DFT results

| formula | symmetry | functional | remark | result | experimental value |
|---|---|---|---|---|---|
| Ga₂H₃P₃O₉ | P6₃/m, No. 176 | MACE-MPA-0 (machine-learned potential) | - | volume 12.3 Å³/atom | volume = 11.55 Å³/atom (diffraction) |
| ZrCrN2 | P-6 | DFT (PBEsol) | doubtful | energy of formation -0.93 eV/atom | - |